With r2SCAN+rVV10, we obtain for lanthanum stannate (space group P21/m, monoclinic) a bulk modulus of 61 GPa. When La2Sn2O7 (Fd-3m) is measured, the bulk modulus is 190 GPa (polycrystal, ultrasonic resonance). With r2SCAN, we obtain for B2 S6 Sr3 (space group C2/c, monoclinic) a bulk modulus of 39 GPa. Calculations on Cu2 Pt3 Sr1 (space group P6/mmm, hexagonal) with r2SCAN+rVV10 yield a bulk modulus of 156 GPa. With r2SCAN, we obtain for Ag1 Cd2 Ga1 S4 (space group I-42m, tetragonal) a bulk modulus of 64 GPa. With r2SCAN, we obtain for inverse perovskite Sc3AlN a bulk modulus of 116 GPa. With r2SCAN, we obtain for B2 Ge1 O8 Sm2 (space group C2/c, monoclinic) a bulk modulus of 93 GPa. Calculations on CaV3O7 (space group Pnma) with r2SCAN+U yield a bulk modulus of 59 GPa. With r2SCAN, we obtain for Sr4Ga6O12Se (space group I-43m) a bulk modulus of 81 GPa. Calculations on Ni7 Rh1 Si8 (space group P-1, triclinic) with r2SCAN yield a bulk modulus of 185 GPa. Calculations on Lu1 Pt1 (space group Pnma, orthorhombic) with r2SCAN yield a bulk modulus of 121 GPa. With r2SCAN, we obtain for N4 Ti2 Zr1 (space group Fd-3m, cubic) a bulk modulus of 234 GPa. Calculations on orthorhombic strontium cerium oxide with r2SCAN yield a bulk modulus of 123 GPa. When it is measured, the bulk modulus is 110 GPa (GdFeO3-type perovskite, isothermal, from high-pressure compression). With r2SCAN, we obtain for Mg3Rh3Ga (space group I4mm) a bulk modulus of 102 GPa. Calculations on C4 Hf3 Zr1 (space group Pm-3m, cubic) with r2SCAN yield a bulk modulus of 242 GPa. With r2SCAN+rVV10, we obtain for YPd4Al8 (space group I4/mmm) a bulk modulus of 136 GPa. With r2SCAN+U, we obtain for Mn4 O15 Sr7 (space group P21/c, monoclinic) a bulk modulus of 117 GPa.